According to DFT-PBEsol, InP (space group I4/mcm) (remark: without LO-TO splitting) has a highest zone-center phonon of 287 cm⁻¹. In experiments on InP (F-43m), the highest zone-centre phonon is 304 cm⁻¹ (at room temperature, by Raman scattering, on a single crystal).
According to PET-OMat-S (machine-learned potential), Zr₂MoRu₃Si₃ (space group Amm2) (remark: without LO-TO splitting) has a highest zone-center phonon of 413 cm⁻¹.
At the DFT-r2SCAN level, Ge₂SeTe (space group P4/mmm) (at 0.5 GPa) (remark: without LO-TO splitting) shows a highest zone-center phonon of 91 cm⁻¹.
At the MACE-MPA-0 (machine-learned potential) level, Mg₂GeO₂S₂ (space group Cm) (remark: without LO-TO splitting) shows a highest zone-center phonon of 553 cm⁻¹.
At the PET-OMat-S (machine-learned potential) level, TaAs (space group I4₁md) (-0.8% biaxial strain in the (001) plane) (remark: without LO-TO splitting) shows a highest zone-center phonon of 259 cm⁻¹. Experimentally, TaAs (I41md) has a highest zone-centre phonon of 261 cm⁻¹ (at room temperature, by polarised Raman scattering, on a single crystal).
According to SevenNet-0 (machine-learned potential), Ga₂LuAlO₆ (space group R3) (remark: without LO-TO splitting) has a highest zone-center phonon of 661 cm⁻¹.
According to PET-OMat-S (machine-learned potential), CoAu₂Cu (space group C2/m) (remark: without LO-TO splitting) has a highest zone-center phonon of 217 cm⁻¹.
At the DFT-PBE level, a nanosheet of PbSe (remark: without LO-TO splitting) shows a highest zone-center phonon of 168 cm⁻¹.
At the DFT (LDA) level, MgGeN2 (space group R3m) (-2% biaxial strain in the (0001) plane) (remark: doubtful; without LO-TO splitting) shows a highest zone-center phonon of 860 cm⁻¹.
At the PET-OMAD-S+D3(BJ) (machine-learned potential) level, MgSiN₂ (space group R3m) (remark: without LO-TO splitting) shows a highest zone-center phonon of 1044 cm⁻¹. Experimentally, MgSiN2 (wurtzite-derived orthorhombic, Pna21) has a highest zone-centre phonon of 1026 cm⁻¹ (powder, Raman).
According to BLYP, Zr₃Te₂S (space group R32) (remark: without LO-TO splitting) has a highest zone-center phonon of 228 cm⁻¹.
At the DFT-PBE level, wurtzite MgTe (space group P63mc) (remark: without LO-TO splitting) shows a highest zone-center phonon of 254 cm⁻¹.
At the PET-OMAD-S (machine-learned potential) level, In3AsSb2 (space group Imm2) (remark: without LO-TO splitting) shows a highest zone-center phonon of 208 cm⁻¹.
According to CHGNet 0.3.0 (machine-learned potential), MoSnO4 (space group Pmn21) (remark: without LO-TO splitting) has a highest zone-center phonon of 592 cm⁻¹. Experiment gives MoSnO4 (P213) a highest zone-centre phonon of 911 cm⁻¹ (nanostructure, Raman).
At the DFT-r2SCAN level, Li₂PdO₂ (space group Immm) (on the lattice of Li2CuO2) (remark: without LO-TO splitting) shows a highest zone-center phonon of 701 cm⁻¹.
At the Tersoff (force field) level, GeSi₂ (space group Imma) (remark: without LO-TO splitting) shows a highest zone-center phonon of 531 cm⁻¹.
At the PET-OMat-S (machine-learned potential) level, Al₃NPAs (space group P3m1) (remark: without LO-TO splitting) shows a highest zone-center phonon of 651 cm⁻¹.
At the PET-MAD-S 1.6 (machine-learned potential) level, PbSi₅C₂Ge₄ (space group Pm) (remark: without LO-TO splitting) shows a highest zone-center phonon of 840 cm⁻¹.
According to PBE+D3(BJ), Al₄TeSe₂S (space group P3m1) (on the lattice of Ga4TeSe2S) (remark: without LO-TO splitting) has a highest zone-center phonon of 459 cm⁻¹.
At the DFT-PBE level, MgZnSe2 (space group P4/mmm) (remark: without LO-TO splitting) shows a highest zone-center phonon of 215 cm⁻¹.
At the revPBE level, NiAg₂Zn (space group P4/mmm) (remark: without LO-TO splitting) shows a highest zone-center phonon of 212 cm⁻¹.
According to DFT-PBEsol, LaSe (space group Fm3̄m) (on the lattice of LaS) (remark: without LO-TO splitting) has a highest zone-center phonon of 225 cm⁻¹.
According to PET-OMAD-S (machine-learned potential), BaTe₂ (space group I4/mcm) (+2% biaxial strain in the (001) plane) (remark: without LO-TO splitting) has a highest zone-center phonon of 175 cm⁻¹.
According to DFT-PBEsol, Sc₂GeSiO₇ (space group Cm) (remark: without LO-TO splitting) has a highest zone-center phonon of 1068 cm⁻¹.
According to DFT-PBEsol, YF₃ (space group P3̄m1) (remark: without LO-TO splitting) has a highest zone-center phonon of 424 cm⁻¹. As measured, YF3 (Pnma) has a highest zone-centre phonon of 514 cm⁻¹ (295 K, polarized Raman).
At the non-SCC DFTB (tight binding) level, 3C-SiC (-1% uniaxial strain along [001]) (remark: without LO-TO splitting) shows a highest zone-center phonon of 775 cm⁻¹. In the lab, unstrained SiC (3C (zinc blende), F-43m) shows a highest zone-centre phonon of 797.5 cm⁻¹ (292 K, FTIR reflectance).
According to PET-OMAD-S (machine-learned potential), TlInSeTe (space group Ima2) (remark: without LO-TO splitting) has a highest zone-center phonon of 211 cm⁻¹.
At the DFT-PBE level, zinc-blende AlAs (space group F-43m) (-1% biaxial strain in the (001) plane) (remark: without LO-TO splitting) shows a highest zone-center phonon of 351 cm⁻¹. As measured, unstrained AlAs (zinc blende, F-43m) has a highest zone-centre phonon of 363 cm⁻¹ (Raman).
According to PBE+D3(BJ), PbSnAs2 (space group R3m) (remark: without LO-TO splitting) has a highest zone-center phonon of 246 cm⁻¹.
At the DFT-PBE level, a nanosheet of Ga₂SeS (remark: without LO-TO splitting) shows a highest zone-center phonon of 324 cm⁻¹.
At the MACE-MPA-0 (machine-learned potential) level, BeMn₂S₂Se (space group P3m1) (remark: not the ground state; without LO-TO splitting) shows a highest zone-center phonon of 498 cm⁻¹.
At the PET-OMAD-S (machine-learned potential) level, YScInN₃ (space group I4mm) (+1% biaxial strain in the (100) plane) (remark: without LO-TO splitting) shows a highest zone-center phonon of 569 cm⁻¹.